Computed values

monoclinic YAg2ScSe4 (P2/m) / DFT-HSE06 / computed energy band gap: 2.08 eV
Ta2MoSeS5 (Cm) / DFT-HSE06 / computed energy band gap: 0.00 eV
rhombohedral GdI (R-3m) / DFT-HSE06 / computed energy band gap: 0.00 eV
monoclinic La2HgO4 (C2/m) / DFT-HSE06 / computed energy band gap: 3.80 eV
Rb3NaFe2Cl8 (C2/m) / DFT-HSE06 / computed energy band gap: 3.70 eV
monoclinic RbLiCu2(SO4)2(OH)·H2O (Cm) / DFT-HSE06 / computed energy band gap: 0.76 eV
monoclinic K3NaMo2O8 (C2/c) / DFT-HSE06 / computed energy band gap: 5.98 eV
V2Co3Zn (P4/mmm) / DFT-r2SCAN / computed energy band gap: 0.00 eV
tetragonal TiPd (P4/mmm) / DFT-r2SCAN / computed energy band gap: 0.00 eV
Rh3IrGa4 (P4/mmm) / DFT-r2SCAN / computed energy band gap: 0.00 eV
trigonal Ba3MgPu2O9 (P-3m1) / DFT-HSE06 / computed energy band gap: 2.91 eV
RbBeBr3 (C2/m) / DFT-HSE06 / computed energy band gap: 5.98 eV
tetragonal TiFeRh6 (P4/mmm) / DFT-HSE06 / computed energy band gap: 0.00 eV
rhombohedral Mg2ScSbO6 (R3) / DFT-HSE06 / computed energy band gap: 5.71 eV
monoclinic Ag2NpI8 (C2/m) / DFT-HSE06 / computed energy band gap: 1.77 eV
tetragonal Ba2OF2 (P4_2/mcm) / DFT-HSE06 / computed energy band gap: 3.61 eV
orthorhombic AgAu2 (Pnma) / DFT-r2SCAN / computed energy band gap: 0.00 eV
tetragonal MnRh4ZnGa2 (P4/mmm) / DFT-r2SCAN / computed energy band gap: 0.00 eV
orthorhombic La4InN (Cmcm) / DFT-r2SCAN / computed energy band gap: 0.00 eV
orthorhombic Er2S3 (Pnma) / DFT-HSE06 (remark: 4f levels left out) / computed energy band gap: 1.38 eV [measured: Er2S3 (monoclinic, P21/m): band gap 2.58 eV (single crystal)]
cotunnite-type SnCl2 (Pnma) / DFT-HSE06 / computed energy band gap: 3.91 eV [measured: band gap 3.9 eV (300 K, diffuse reflectance)]
elpasolite-type (NH4)2NaAlF6 / DFT-HSE06 / computed energy band gap: 9.07 eV
orthorhombic KMnF3 (Imma) / r2SCAN+U / computed energy band gap: 4.17 eV
monoclinic Na3BiMg2O6 (C2/m) / GW (G0W0 from r2SCAN) / computed energy band gap: 4.51 eV
hexagonal LaNi3Zn2 (P6/mmm) / DFT-r2SCAN / computed energy band gap: 0.00 eV
monoclinic NiTi4O4(PO4)4 (P2_1/c) / DFT-HSE06 / computed energy band gap: 2.48 eV
tetragonal Sr2Pt4AlSi3 (P-4m2) / DFT-r2SCAN / computed energy band gap: 0.00 eV
C9H16O5S (P21) / DFT-HSE06 / computed energy band gap: 6.24 eV
trigonal BiCoRhO6 (P312) / DFT-HSE06 / computed energy band gap: 0.00 eV
CaLaAgSi3 (Fmmm) / DFT-r2SCAN / computed energy band gap: 0.00 eV
monoclinic SiTeSe (C2/m) / DFT-HSE06 / computed energy band gap: 0.00 eV
orthorhombic Cs2MnAlTe4 (Fddd) / r2SCAN+rVV10 / computed energy band gap: 0.20 eV